{"formula": "AlN", "sg": "F-43m", "case": "(110) surface, 9.3 Å film", "expt.": "AlN (F-43m): smallest direct gap = 5.93 eV (film, spectroscopic ellipsometry)", "xc": "PBE+D3(BJ)", "calculated minimum direct band gap [eV]": 2.818}